compound  space group  case  theory  remark  calculated band gap E_g [eV]  expt.
InAg  -  (100) slab, thickness t ≈ 7 Å (ordered-cell indices), Al substitution at the outermost In sites  PBE  -  0.00  -
cubic CsO4Cl  F-43m  -  PBEsol  -  5.33  -
CuPt-ordered In0.5Ga0.5Sb(11-20) slab  -  4.5 Å slab  r2SCAN+D4  -  1.27  bulk In0.5Ga0.5Sb (alloy, F-43m): band gap 0.34 eV
zinc-blende CdSe  -  -  LAK  -  1.28  band gap 1.67 eV (zincblende)
GaAl2Li3O6  C2/m  -  PBE  -  4.80  -
ordered In0.75Al0.125Ga0.125P0.25Sb0.75  Imm2  -  PBEsol0  doubtful: the run may have ended in a false, metastable or unconverged electronic or spin state  0.24  -
tetragonal SnO  -  2D slab, 2-layer stack  PBE+D3  -  1.17  SnO (P4/nmm): optical gap 4.2 eV (nanostructure, 1 layer, electron energy-loss onset)
ordered Hf0.5Ti0.5O2  Pmn2_1  -  HSEsol  -  4.97  Hf0.5Ti0.5O2 (orthorhombic, Pbcn): optical gap 3.42 eV (nanostructure, nanocrystalline sputtered film, allowed indirect transition, optical transmission)
Cd2MgO3(11-20) slab  P3m1  3.4 Å slab  HSE06@PBE  -  3.13  -
BN  P-6m2  -  WC  -  4.27  optical gap 6.04 eV (deep-UV cryogenic micro-photoluminescence of the exciton)
TiSiO4(010) slab  Cmmm  9.5 Å slab  PBE  -  0.62  -
Sc3Al2InN6  Cm  -  PBEsol  -  1.23  -
ordered Sn0.5Ge0.5S0.25Se0.75  Pm  2D slab, layer number N = 1  LDA  -  0.78  -
ordered SnS1.5Se0.5  Pmc2_1  2D slab, 2-layer stack  LDA  -  0.80  -
Pt2Mo-type Ni2V(001) slab  -  7.5 Å slab  PBE  -  0.00  -
VTaO5(010) slab  P2_1/m  7.5 Å slab  r2SCANh  -  2.85  -
ordered Ga0.8Al0.2P  Imm2  -  HSE06@PBE  -  2.30  -
LiCaAs  P-62m  -  HSE06@PBE  -  2.16  -
CaCl2  -  (111) slab, roughly 8 Å in thickness, outermost Cl sites occupied by I  PBE+D3  -  4.30  -
CaBr2  -  (001) slab, roughly 11 Å in thickness, outermost Ca sites occupied by Pb  LAK  -  3.44  -
ZrSSe  Cm  2D slab, layer number N = 1  r2SCAN  -  1.13  bulk ZrSSe (alloy, P-3m1): band gap 1.32 eV (optical absorption)
AlV2C MAX phase(11-20) slab  -  4.3 Å slab  PBEsol  -  0.00  bulk AlV2C (MAX phase, P63/mmc): band gap 0 eV (a metal, no gap)
ScInS3(10-10) slab  P6_3/mmc  14.4 Å slab  LDA  -  0.77  -
ordered Si0.5Ge0.5(11-20) slab  P-6m2  slab thickness 7.8 Å, H-passivated  PBEsol0  -  2.78  Si0.5Ge0.5 (alloy, amorphous): optical gap 1.45 eV (film, hydrogenated a-Si,Ge:H, about 50 at.% Ge, glow discharge, Tauc plot)
GeP  C2/m  2D slab, 3-layer stack  HSE06@PBE  -  0.99  bulk GeP (C2/m): band gap 0.9 eV
PbSnO2  P4mm  sheet, 2 layers  HSE06  -  1.69  -
Li5NCl2(11-20) slab  R-3m  9.0 Å slab  HSE06  -  2.52  -
Au  -  (110) film, about 13 Å thick  r2SCAN  -  0.00  -
ordered Ta0.5Nb0.5Ru(110) slab  P4/mmm  10.7 Å slab  r2SCAN  -  0.00  -
β-SbO2  C2/c  -  HSE06  -  3.46  SbO2 (Pna21): band gap 3.26 eV (powder, UV-vis absorption at room temperature)
Mo2N(10-11) slab  R-3m  12.2 Å slab  PBEsol  -  0.00  bulk Mo2N (phase not stated): band gap 0 eV (a metal, no gap)
ordered Sn0.5Ge0.5Se0.5Te0.5(110) slab  P4mm  8.9 Å slab  PBEsol  -  0.45  -